* LaRuGeSi2 in Fmm2: DFT-HSE06 D(E) averaged from about 0.4 eV below to about 0.4 eV above E_F 0.298 states/eV per atom
* ZrTaSi in Fmmm: optB86b-vdW E_form -0.67 eV per atom
* Pd2CuZn in C2/m: DFT-HSE06 theoretical energy gap 0.00 eV
* Ba6HfO8 in Fm-3m: DFT-HSE06 frequency of the lowest Γ-point optical mode (negative values denote imaginary frequencies) 24.92 1/cm
* WRh3 in P6_3/mmc: r2SCAN+rVV10 cell volume per atom 13.9 Å³/atom; vs experimental value: volume = 14.00 Å³/atom (diffraction)
* dehydroxylated pyrophyllite (Al2Si4O11) in P-1, [010] axis strained uniaxially by +1.5%: rVV10 cell volume per atom 13.3 Å³/atom; vs experimental value: unstrained Al2Si4O11 (P-1): volume = 13.02 Å³/atom (diffraction)
* HfTi2SiC4 in P3m1, +0.8% biaxial strain in the (0001) plane: DFT-r2SCAN E_strained − E_unstrained 1.343 meV/atom, average in-plane stress (tensile positive) 2.050 GPa
* ScTi2Si2 in P4/mbm: PET-MAD-S 1.6 (machine-learned potential) frequency of the lowest Γ-point optical mode (negative values denote imaginary frequencies) 162.9 1/cm
* K2PdS2 in Cmc21: r2SCAN+rVV10 theoretical energy gap 1.37 eV
* Sc3GeSe2 in Immm: PET-OMAD-S (machine-learned potential) cell volume per atom 19.9 Å³/atom
* Zr6ScGa2P3 in C2/m: DFT-HSE06 (remark: without LO-TO splitting) highest optical phonon frequency at Γ 432 1/cm
* Ba2Sn3O8 in C2/m, +1.5% (001) biaxial strain: rigid-ion Morse (force field) (remark: without LO-TO splitting) highest optical phonon frequency at Γ 732 1/cm
* AgNCO in P2_1/m: DSH theoretical energy gap 5.73 eV
* Zn2SnGeN4 in I-4, -1% uniaxial strain along [001]: DFT-PBEsol cell volume per atom 12.3 Å³/atom
* TiWRu2 in Cmcm: PET-OMat-S (machine-learned potential) Hill shear modulus 86.88 GPa, Hill-averaged Young's modulus 233.2 GPa, Poisson's ratio (Hill) 0.342, aggregate compressional wave velocity V_P 5.462 km/s, aggregate shear-wave velocity V_S 2.678 km/s, Debye temperature from elastic wave velocities 364.2 K
* ordered Mg0.4Cd0.6S0.8Se0.2 in R3m, +1.5% (10-10) biaxial strain: MACE-MPA-0 (machine-learned potential) cell volume per atom 26.2 Å³/atom
* Ag2CdGeS3Se in Cm: HSE12s average electron effective mass 0.17 mₑ
* In3Ga3As2Sb4 in P3m1: r2SCANh+SOC theoretical minimum direct energy gap 0.471 eV
* GaAlSe3 in Cc: r2SCAN+D3(BJ) harmonic average of the effective mass of holes over crystal directions 1.065 mₑ
* silicon ditelluride (SiTe2) in Ibam: HSE06+D3 highest phonon frequency at q = 0 for the cell used in the calculation 429.1 1/cm
* WC-type tantalum carbide, shear strain of +3.38% between the [11-20] and [1-100] directions: PET-OMat-S (machine-learned potential) frequency of the lowest Γ-point optical mode (negative values denote imaginary frequencies) 411.1 1/cm
* CsPbInCl6 in P312, [11-20] axis strained uniaxially by -1.6%: MACE-MPA-0 (machine-learned potential) cell volume per atom 39.5 Å³/atom
* TiRu2Ge in Fm-3m, shear strain of +3.6% between the [110] and [001] directions: PET-MAD-S 1.6 (machine-learned potential) frequency of the lowest Γ-point optical mode (negative values denote imaginary frequencies) 181.2 1/cm
* Ba2FeAuN in P4/mmm: DFT-HSE06 net spin moment 0.52 Bohr magnetons per atom
* Y2BiSbTe6 in Pm: DFT-PBEsol bulk elastic modulus 45 GPa
* K2GaF5 in P4/mmm: optB88-vdW average electron effective mass 0.61 mₑ
* NiTaP2 in P6_3/mmc: DFT-PBEsol E_form -0.79 eV per atom
* Ti2Ag in I4/mmm, [100] axis strained uniaxially by +1%: DFT-HSE06 frequency of the lowest Γ-point optical mode (negative values denote imaginary frequencies) 131.1 1/cm
* AlVPd2 in P4/mmm: DFT-r2SCAN mass density 8.595 g/cm³, average nearest-neighbor distance ⟨d_NN⟩ 2.642 Å, unit cell dimension a 2.790 Å, c 7.217 Å, average of the 12 shortest interatomic distances from the Al site 2.670 Å
* Zn2PBr in I-42d, -0.5% uniaxial strain along [001]: DFT-PBEsol frequency of the lowest Γ-point optical mode (negative values denote imaginary frequencies) 47.00 1/cm, mean high-frequency relative permittivity 6.717, n_avg (long-wavelength limit, mean over directions) 2.592, birefringence n_∥ − n_⊥ relative to the optic axis 0.039
* ScZrZn6 in P-6m2: MACE-MPA-0 (machine-learned potential) frequency of the lowest Γ-point optical mode (negative values denote imaginary frequencies) 58.19 1/cm
* WPt2 in Immm, +3% biaxial strain in the (001) plane, other dimensions held: HSE12 theoretical energy gap 0.00 eV